Simulation summary

According to PBE+U, Ca3Co2Si4O14 in Cm has a maximum spin magnetic moment on a single atom of 3.070 μB.
According to PBE+U, MgCr7O12 in Im-3 has a maximum spin magnetic moment on a single atom of 3.060 μB.
According to SCAN, MnP-type FeAs in Pnma has a maximum spin magnetic moment on a single atom of 1.639 μB. Measurements on it find an ordered moment of 0.5 μB (orthorhombic MnP-type, powder, for Fe, 12 K, neutron diffraction).
According to rev-vdW-DF2, H2NiO2 in P-3m1 has a maximum spin magnetic moment on a single atom of 1.587 μB. Measurements on H2NiO2 (P-3m1) find an ordered moment of 2 μB (beta, brucite type, powder, for Ni, neutron diffraction).
At the GGA-PBE level, MnPt6Si in P4/mmm (remark: not the ground state; doubtful) shows a maximum spin magnetic moment on a single atom of 3.851 μB.
According to GGA-PBE, Mo2Ni6P3 in Pmmn has a maximum spin magnetic moment on a single atom of 0.000 μB.
According to GGA-PBE, Mn3Ru2Ge3 in Cmcm has a maximum spin magnetic moment on a single atom of 3.520 μB.
According to r²SCAN, CaNi2B2O7 in R-3c has a maximum spin magnetic moment on a single atom of 1.850 μB.
At the r²SCAN level, Cs2RbCoO3 in P213 shows a maximum spin magnetic moment on a single atom of 2.800 μB.
At the GGA-PBE level, EuGa2S2Se2 in Pm ((001) biaxial strain, ε = +1.5%) shows a maximum spin magnetic moment on a single atom of 6.648 μB, an E(ε) − E(0) of 1.792 meV atom⁻¹ and an average in-plane normal stress (+ tensile, − compressive) of 0.836 GPa.
At the HSE06@PBE level, ReAg2Cl6 in R-3 (remark: not the ground state) shows a maximum spin magnetic moment on a single atom of 2.166 μB.
According to GGA-PBEsol, orthorhombic YCrO3 ((001) biaxial strain, ε = -1.5%) (remark: not the ground state) has a maximum spin magnetic moment on a single atom of 2.292 μB, an E(ε) − E(0) of 5.199 meV atom⁻¹ and an average in-plane normal stress (+ tensile, − compressive) of -5.117 GPa. In the lab, unstrained YCrO3 (orthorhombic perovskite, Pnma) shows an ordered moment of 3 μB (for Cr, neutron diffraction).
According to rSCAN, VI2 in P-3m1 has a maximum spin magnetic moment on a single atom of 2.566 μB.
According to LDA (VWN), A-type Gd2O3 ((0001) biaxial strain, ε = -1%) has a maximum spin magnetic moment on a single atom of 6.873 μB.
According to rSCAN, TiWAl10 in P312 has a maximum spin magnetic moment on a single atom of 0.772 μB.
At the LAK level, BaCaFeNbO6 in F-43m (in the unit cell of SrCaFeNbO6) shows a maximum spin magnetic moment on a single atom of 4.168 μB.
According to WC, half-Heusler HoPtBi has a maximum spin magnetic moment on a single atom of 3.684 μB.
At the GGA-PBE level, CrB3P in P21/c shows a maximum spin magnetic moment on a single atom of 0.000 μB.
According to PBE+U, Cs6MnO4 in P63mc has a maximum spin magnetic moment on a single atom of 4.490 μB.
At the GGA-PBEsol level, CdMnSe2 in Pm ((100) biaxial strain, ε = +2%) shows a maximum spin magnetic moment on a single atom of 4.059 μB, an E(ε) − E(0) of 5.086 meV atom⁻¹ and an average in-plane normal stress (+ tensile, − compressive) of 1.643 GPa.
According to RPBE, CdZnMn4O8 in F222 has a maximum spin magnetic moment on a single atom of 3.478 μB.
At the GGA-PBE level, CoNi2TeO6 in R3 (+3% shear strain between [11-20] and [0001]) shows a maximum spin magnetic moment on a single atom of 2.541 μB and a shear component of the stress tensor of 1.805 GPa.
According to GGA-PBE, SrNi4As6 in C2/c has a maximum spin magnetic moment on a single atom of 0.000 μB.
According to GGA-PBE, CaLu2Co3Ga8 in Immm has a maximum spin magnetic moment on a single atom of 0.010 μB.
According to PBE+U, Bi2MnNiO6 in P21/c has a maximum spin magnetic moment on a single atom of 3.230 μB.
At the LDA level, an isolated sheet of Ge2MoCrTe6 (biaxial in-plane strain ε = +2%) shows a maximum spin magnetic moment on a single atom of 2.958 μB.
According to r²SCAN, CsRb2CoF6 in P-1 has a maximum spin magnetic moment on a single atom of 3.240 μB.
According to r²SCAN, Ba2PrSbO6 in Fm-3m ((110) biaxial strain, ε = +2.4%) has a maximum spin magnetic moment on a single atom of 1.811 μB.
At the GGA-PBE level, Sr3FeN3 in P63/m (in the unit cell of Ba3FeN3) shows a maximum spin magnetic moment on a single atom of 1.502 μB.
According to r²SCAN, La5Re3NiO16 in P-1 has a maximum spin magnetic moment on a single atom of 1.640 μB.
At the PBE+U level, Eu2CdB2O6 in C2/m shows a maximum spin magnetic moment on a single atom of 6.740 μB.
At the HSEsol level, CrNiSe2 in P-3m1 (under uniaxial strain of +1.6% in the [1-100] direction) shows a maximum spin magnetic moment on a single atom of 3.202 μB.